monoclinic Mn₂NF (space group No. 12) was studied in DFT (r2SCAN), where its largest atomic moment equals 3.85 μB, its magnetisation equals 0.00 T and its size of the spin polarisation at Fermi level equals 0.00 %.
monoclinic Y(OH)₂Cl (space group No. 11) was studied in r²SCAN+rVV10, where its volume equals 12 Å³/atom.
Within r²SCAN+U+rVV10, monoclinic Hg₂MnF₆ (space group No. 12) is found to have a density of 6.88 g/cm³, an energy above competing phases of 100 meV/atom and a states at Fermi level of 0.12 per eV per atom.
Within DFT (r2SCAN), orthorhombic Mn₃CoGa₂ (space group No. 65) is found to have a density of 7.37 g/cm³, a cohesive energy of 3.60 eV/atom and a states at Fermi level of 0.325 per eV per atom.
Within DFT (r2SCAN), Th2TiWN6 (space group R3) is found to have a density of 10.23 g/cm³, an energy above competing phases of 16 meV/atom and a cohesive energy of 6.87 eV/atom.
When Ca2Si (Pnma) is measured, the band gap is 0.9 eV (298 K, from conductivity slope or optical absorption edge, not stated which). antifluorite Ca₂Si was studied in HSEsol, where its calculated band gap equals 1.0 eV.
Within hybrid DFT (HSE06), orthorhombic MgSnP₂ (space group No. 33) is found to have a calculated least direct gap of 2.19 eV and a calculated band gap with spin-orbit coupling of 2.18 eV.
In experiments on Mn2CoGe (F-43m), the saturation moment per atom is 0.7475 μB (polycrystal, 5 K, SQUID). tetragonal Mn₂CoGe (space group No. 119) was studied in DFT (r2SCAN), where its largest atomic moment equals 3.34 μB, its magnetisation equals 0.23 T and its size of the spin polarisation at Fermi level equals 82 %.